DFT results

formula  space group  system  method  remark  result  measured
scheelite SrWO4  I41/a  -4.5% biaxial strain in the (001) plane, other dimensions held  WC  -  hole effective mass (harmonic mean over directions) 2.074 m_e  -
B2AlN3  No. 156  -  LDA  -  formation enthalpy -1.30 eV/atom  -
Ta2Co  I4/mcm  -  EAM (force field)  -  mean atomic volume 15.7 Å³ per atom  volume = 15.49 Å³/atom (diffraction)
ZrNF  No. 216  -  PBEsol  without LO-TO splitting  highest-frequency Γ mode without LO–TO splitting 521 cm⁻¹  -